* ScAlN2 (R-3m, #166), (0001) plane strained biaxially by -0.8%: DFT-PBEsol (remark: without LO-TO splitting) maximum zone-center phonon frequency (no LO-TO splitting) 691 1/cm
* ScInN2 (R3m, #160), under 2.5 GPa: PET-MAD-S 1.6 (machine-learned potential) directionally averaged lattice thermal conductivity κ_L at 300 K 64.33 W/m-K, phonon thermal conductivity κ_ph in the plane normal to c at 300 K 74.41 W/m-K, c-axis lattice thermal conductivity at 300 K 44.18 W/m-K, average lattice thermal conductivity of the isotopically pure crystal at 300 K 64.66 W/m-K
* rock-salt ZrN: DFT-r2SCAN (remark: without LO-TO splitting) maximum zone-center phonon frequency (no LO-TO splitting) 488 1/cm
* zinc-blende GaAs (F-43m), at 6 GPa: PET-OMAD-S (machine-learned potential) average volume per atom 21.0 A^3/atom; vs experimental value: GaAs (F-43m) at ambient pressure: volume = 22.59 Å³/atom (diffraction)
* AlBN2 (P-4m2, #115), (110) plane strained biaxially by +2%: DFT-PBEsol K_0 246 GPa
* zinc-blende GaP, (001) plane strained biaxially by -0.75%: DFT-PBEsol K_0 88 GPa; vs experimental value: unstrained GaP (F-43m): bulk modulus = 89.3 GPa
* ZnSiN2 (R-3m, #166): DFT (LDA) calculated E_g 2.18 eV
* ZrPtGe (F-43m, #216): HSE06@PBE calculated E_g (direct) 2.395 eV
* antifluorite Li2Se (Fm-3m, #225): DFT-PBE calculated E_g 2.98 eV
* TaTiMo (P3m1): EAM (force field) Voigt–Reuss–Hill shear modulus 70.40 GPa, Young's modulus E in the Hill approximation 185.6 GPa, stiffness matrix element C11 276.9 GPa, stiffness matrix element C12 117.5 GPa, stiffness matrix element C13 108.4 GPa, stiffness matrix element C33 309.6 GPa
* fcc Ca (Fm-3m): DFT-PBEsol cell parameter a 5.456 Å, density 1.639 g/cc, mean NN distance 3.858 Å, mean nearest-neighbour (NN) distance of calcium for a coordination number of 12 3.858 Å; vs experimental value: a = 5.56 Å (fcc, X-ray diffraction), density = 1.54 g/cm³ (cubic)
* Rb3As (P63/mmc, #194): DFT-PBEsol (remark: doubtful) near-Fermi-level density of states (DOS, window half-width ≈ 0.2 eV) 0.082 states/eV per atom